{"compound": "zinc orthovanadate", "space_group": "P-1, No. 2", "system": "10 GPa", "method": "optB88-vdW+U", "calculated band gap [eV]": 2.8, "experimental value": "Zn3V2O8 (Cmce) at ambient pressure: band gap = 2.96 eV (powder, UV-vis absorption edge with integrating sphere)"}
{"compound": "InGa3Al2Sb6", "space_group": "Cm, No. 8", "method": "r2SCAN+SOC", "calculated band gap [eV]": 0.3}
{"compound": "CsKSe", "space_group": "F-43m, No. 216", "method": "DFT (LDA)", "calculated band gap [eV]": 1.6}
{"compound": "Mo6AlSn", "space_group": "Pm-3, No. 200", "method": "PET-OMAD-S (machine-learned potential)", "transverse speed of sound in a polycrystal [km/s]": 3.596, "elastic Debye temperature [K]": 476.9}
{"compound": "CoNi3In4", "space_group": "Im-3m, No. 229", "method": "DFT-PBEsol", "formation energy [eV/atom]": -0.1}
{"compound": "CrIn4", "space_group": "Im-3m", "method": "DFT-HSE06", "volume [Å³/atom]": 23}
{"compound": "ordered In0.5Ga0.5P0.25As0.75", "space_group": "P3m1, No. 156", "system": "6 GPa", "method": "DFT-HSE06", "change in volume [%]": -7.438}
{"compound": "Ta3MoSi2", "space_group": "Fmm2", "method": "DFT-PBEsol", "longitudinal speed of sound in a polycrystal [km/s]": 5.549, "transverse speed of sound in a polycrystal [km/s]": 3.015, "elastic Debye temperature [K]": 402.2}